Computed values

ordered Ga0.5Al0.5P0.75As0.25 (space group Pm, no. 6) (+3.6% uniaxial strain along [100]) was studied in GFN1-xTB (tight binding), where its volume per atom equals 22.5 A^3/atom.
intermetallic TlBi (space group Pm-3m, no. 221) was studied in SevenNet-0 (machine-learned potential), where its volume per atom equals 31.8 A^3/atom.
ordered W0.5Mo0.5N (space group P-6m2, no. 187) (+1.2% biaxial strain in the (0001) plane) was studied in DFT (PBEsol), where its volume per atom equals 10.0 A^3/atom.
Sn3Pb3Si2 (tin lead silicide) (space group Pmm2, no. 25) (at 0.5 GPa) was studied in DFT (PBEsol), where its volume per atom equals 32.4 A^3/atom.
CuZnO2 (copper zinc oxide) (space group P4/mmm, no. 123) was studied in MACE-MPA-0 (machine-learned potential), where its volume per atom equals 9.9 A^3/atom.
intermetallic InSn (space group P63/mmc, no. 194) was studied in rev-vdW-DF2, where its volume per atom equals 30.7 A^3/atom.
Within DFT (PBE), Y3AlO6 (yttrium aluminum oxide) (space group Cm, no. 8) is found to have a volume per atom of 14.9 A^3/atom.
Experiment gives unstrained Fe2As (P4/nmm) a volume of 13.10 Å³/atom (diffraction). Within PET-OMat-S (machine-learned potential), tetragonal Fe2As (space group P4/nmm, no. 129) (+0.75% biaxial strain in the (001) plane) is found to have a volume per atom of 13.5 A^3/atom.
ordered WS0.5Se1.5 (space group P-6m2, no. 187) was studied in PBE+D3(BJ), where its volume per atom equals 19.2 A^3/atom.
Experiment gives unstrained SiC (R3m) a volume of 10.36 Å³/atom (diffraction). rock-salt SiC (space group Fm-3m) (+3% biaxial strain in the (001) plane) was studied in PBEsol+D3, where its volume per atom equals 8.5 A^3/atom.
In2AlAsSb2 (space group Imm2, no. 44) (+3.6% biaxial strain in the (100) plane) was studied in DFT (r2SCAN), where its volume per atom equals 32.3 A^3/atom.
Within DFT (r2SCAN), SrPbTa2O6 (strontium lead tantalum oxide) (space group Fm-3m, no. 225) is found to have a volume per atom of 13.2 A^3/atom.
Experimentally, CrP (Pnma) has a volume of 12.47 Å³/atom (diffraction). CrP (space group P63/mmc) (started as wurtzite) was studied in PET-OMat-S (machine-learned potential), where its volume per atom equals 17.2 A^3/atom.
ordered Ta0.5Nb0.5C (space group R-3m, no. 166) (-0.5% biaxial strain in the (0001) plane) was studied in PET-OMat-S (machine-learned potential), where its volume per atom equals 11.3 A^3/atom.
As measured, unstrained CaCH2O3Cl (C2/m) has a volume of 11.88 Å³/atom (diffraction). Within DFT (PBE), novgorodovaite (CaCH2O3Cl) (+2% biaxial strain in the (001) plane) is found to have a volume per atom of 12.7 A^3/atom.
In experiments on GaP (F-43m), the volume is 20.24 Å³/atom (diffraction). Within GFN1-xTB (tight binding), zinc-blende GaP (space group F-43m) is found to have a volume per atom of 22.5 A^3/atom.
intermetallic NiAl2 (space group Immm, no. 71) (-2.4% biaxial strain in the (001) plane) was studied in DFT (PBEsol), where its volume per atom equals 13.0 A^3/atom.
Within DFT (PBE), SiPbN2F2 (space group Cmmm) is found to have a volume per atom of 13.4 A^3/atom.
FeSi (space group P63/mmc) (started as wurtzite) was studied in DFT (PBE), where its volume per atom equals 15.8 A^3/atom.
Within DFT (LDA), Zn6S5Se (space group P3m1) is found to have a volume per atom of 19.0 A^3/atom.
As measured, unstrained SiO2 (P3121) has a volume of 12.58 Å³/atom (diffraction). Within non-SCC DFTB (tight binding), alpha-quartz SiO2 (+1.5% biaxial strain in the (0001) plane) is found to have a volume per atom of 12.7 A^3/atom.
Within DFT (PBEsol), LaLuO3 (space group R-3c) is found to have a volume per atom of 14.5 A^3/atom.
KBe2BO3H2 (space group R32, no. 155) was studied in DFT (PBE), where its volume per atom equals 11.8 A^3/atom.
Within DFT (PBEsol), TiHfCN (space group P4/mmm, no. 123) is found to have a volume per atom of 10.8 A^3/atom.